Simulation summary

Task: estimate the hybrid DFT (HSE06) result for a two-dimensional structure of BiSbTe3 (with +3% equibiaxial strain applied in the sheet plane) (remark: doubtful).
Answer: VBM depth below vacuum 5.54 eV

Q: What does MACE-MPA-0+D3(BJ) (machine-learned potential) give for SnGeO4(110) [I41md, tetragonal] (9.2 Å thick film)?
A: The surface energy σ is 1.26 J/m2.

Q: What does LAK give for a (010) slab of scotlandite (lead(II) sulfite) (8.1 Å thick film)?
A: The calculated E_g (direct) is 2.924 eV.

Q: What does PW91 give for Li2CuAlAs2 [R3m] (remark: doubtful: it includes the strain energy of another functional's geometry)?
A: The formation energy is -0.48 eV atom⁻¹.

Q: What does hybrid DFT (HSE06) give for Ge2STe(010) [Cm, monoclinic] (8.0 Å thick film)?
A: The electron affinity χ is 3.90 eV.

Task: estimate the revPBE result for Ag [Im-3m].
Answer: mean atomic volume 18.5 A^3/atom
Experimentally, Ag (Fm-3m) has a volume of 17.05 Å³/atom (293 K, diffraction).

Q: What does DFT (PBEsol) give for SnZnCu2Se2S2 [P1, triclinic]?
A: The mean bond length at the Se site for 4-fold coordination is 2.460 Å.

Q: What does PBE+D3 give for Mg3H2Cl4(100) [I4/mmm, tetragonal] (14.6 Å thick film)?
A: The VBM depth below vacuum is 7.61 eV.

Task: estimate the PET-MAD-S 1.6 (machine-learned potential) result for TaSiC2(11-20) [R3m, rhombohedral] (6.4 Å thick film).
Answer: surface energy σ 2.26 J/m2

Q: What does DFT (PBE) give for the sodium tantalum niobium oxide Na2TaNbO6 [R3, rhombohedral]?
A: The calculated energy band gap is 2.72 eV.

Task: estimate the r2SCAN+rVV10 result for Cl on the S site in sodium chromium disulfide [R-3m, rhombohedral] (biaxial ε_∥ = -3% on (0001), doping level 1/14) (remark: doubtful: it includes the strain energy of another functional's geometry).
Answer: energy of substitution 0.52 eV

Q: What does DFT (PBE) give for the lithium tantalum niobium oxide Li2TaNbO6 [C2, monoclinic] (remark: doubtful)?
A: The hole effective mass (harmonic mean over directions) is 1.464 mₑ.

Task: estimate the DFT (PBEsol) result for Cs on the Ba site in barium strontium chloride BaSrCl4 [P4/mmm, tetragonal] (12.5% Cs doping).
Answer: calculated largest energy gap near the Fermi level 5.026 eV and calculated energy separation between the highest filled and lowest empty states 0.000 eV

Q: What does DFT (r2SCAN) give for the cadmium titanium tin oxide Cd2TiSnO6 [R3, rhombohedral]?
A: The CBM effective mass is 0.36 mₑ.

Q: What does DFT (PBEsol) give for Ag4SeSO8 [F222, orthorhombic]?
A: The mean atomic volume is 14.0 A^3/atom.

Task: estimate the PBE+D3(BJ) result for As on the S site in demicheleite-(Cl) (bismuth sulfide chloride) (1 out of 8).
Answer: energy of substitution 2.25 eV